Task: estimate the rev-vdW-DF2 result for ordered W0.5Mo0.5O3 (space group P21/m, No. 11) (-1.6% uniaxial strain parallel to [010]).
Answer: longest W–neighbour distance in the first coordination sphere 2.057 Å and average lateral strain 0.876 %

Task: estimate the MACE-MPA-0+D3(BJ) (machine-learned potential) result for ordered Mg0.25Cd0.5Zn0.25O (space group P3m1, No. 156).
Answer: E_f -1.63 eV/atom

Task: estimate the MACE-MPA-0+D3(BJ) (machine-learned potential) result for La2TiBiO6 (space group R3, No. 146) (remark: without LO-TO splitting).
Answer: highest optical phonon frequency at Γ 633 1/cm

Task: estimate the PBE+U result for Na4Ni2O5 (space group Fddd, No. 70).
Answer: lattice parameter a 5.723 Å, b lattice parameter 9.387 Å and c-axis length 19.58 Å

Task: estimate the MACE-MPA-0 (machine-learned potential) result for HfTa2C2Si (space group P-3m1, No. 164).
Answer: lowest zone-centre optic mode frequency (negative when imaginary) 73.05 1/cm

Task: estimate the PBE result for La3AgGeS7 (space group P63, No. 173) ((0001) in-plane biaxial strain of -1%).
Answer: volume per atom 23.2 Å³ per atom

Q: What does MACE-MPA-0 (machine-learned potential) give for La2ScAl3O9 (space group Cmmm, No. 65)?
A: The volume per atom is 10.6 Å³ per atom.

Q: What does PBEsol give for Ti3Ni4 (space group R-3) (+3.38% shear strain between [11-20] and [1-100])?
A: The density of states N(E) averaged over approximately EF ± 0.4 eV is 0.895 states/eV per atom, the E_strain is 1.884 meV/atom and the shear stress is 1.372 GPa.

Task: estimate the LDA result for Bi2SbTe3 (space group P-3m1, No. 164) (remark: doubtful: it includes the strain energy of another functional's geometry).
Answer: E_f -0.05 eV/atom

Task: estimate the BLYP result for PbZrO3 (space group Pm-3m, No. 221) (under 5 GPa pressure) (remark: without LO-TO splitting).
Answer: highest optical phonon frequency at Γ 538 1/cm

Task: estimate the r2SCAN result for Sc2InGa3N6 (space group Cm, No. 8).
Answer: calculated lowest direct band-gap energy E_dir 1.889 eV

Task: estimate the PBE result for TiNbO4 (space group I-4m2, No. 119).
Answer: total magnetic moment per atom 0.10 Bohr magnetons per atom

Q: What does PBE give for TaGaP (space group P-62m, No. 189)?
A: The density of states N(E) averaged over approximately EF ± 0.2 eV is 0.454 states/eV per atom.

Q: What does PBEsol give for cubic BaTiO3 (space group Pm-3m, No. 221) (+1.5% uniaxial strain parallel to [110])?
A: The volume per atom is 12.7 Å³ per atom.
Measurements on unstrained BaTiO3 (Pm-3m) find a volume of 12.86 Å³/atom (diffraction).

Q: What does rev-vdW-DF2 give for FeCl2 (space group C2/m, No. 12) (+0.5% uniaxial strain parallel to [010]) (remark: not the ground state)?
A: The volume per atom is 20.6 Å³ per atom.
As measured, unstrained FeCl2 (R-3m) has a volume of 21.91 Å³/atom (diffraction).

Task: estimate the PBEsol result for α-Ta5Si3 (space group I4/mcm, No. 140).
Answer: density of states N(E) averaged over approximately EF ± 0.4 eV 0.364 states/eV per atom

Task: estimate the PBE+U result for rutile NiF2.
Answer: lowest zone-centre optic mode frequency (negative when imaginary) -61.67 1/cm

Task: estimate the PBEsol result for WP2 (space group C2/m) (+3% uniaxial strain along [010], other dimensions held).
Answer: density of states N(E) averaged over approximately EF ± 0.2 eV 0.313 states/eV per atom, E_strain 12.55 meV/atom and uniaxial stress (tension positive) 8.969 GPa

Q: What does SevenNet-0 (machine-learned potential) give for Pb2ZrSnO6 (space group Pmm2, No. 25)?
A: The volume per atom is 14.7 Å³ per atom.

Task: estimate the PBEsol result for ordered Ga2.5Al0.5N2As (space group P3m1, No. 156) (sheared by +1.5% between the [0001] and [1-100] axes).
Answer: calculated band gap 0.00 eV

Task: estimate the PET-MAD-S 1.6 (machine-learned potential) result for Ag4V2O7 (space group P-3m1, No. 164).
Answer: volume per atom 15.3 Å³ per atom

Q: What does SevenNet-0 (machine-learned potential) give for RbCdBr3 (space group P63/mmc, No. 194)?
A: The ΔE (vs. Pm-3m phase) is -25.87 meV/atom.

Task: estimate the PBE result for TaNbTiN3 (space group P-6m2, No. 187) (-1% uniaxial strain parallel to [11-20]).
Answer: average lateral strain 0.225 %

Q: What does PET-OMAD-S (machine-learned potential) give for WC-type HfN?
A: The Hill shear modulus is 135.6 GPa, the modulus of elasticity (Hill average) is 343.8 GPa, the C11 is 447.4 GPa, the C12 is 139.9 GPa, the C13 is 112.7 GPa and the C33 is 614.4 GPa.
In the lab, HfN (cubic, Fm-3m) shows a shear modulus of 202 GPa. In the lab, HfN (rock salt, Fm-3m) shows a Young's modulus of 411 GPa.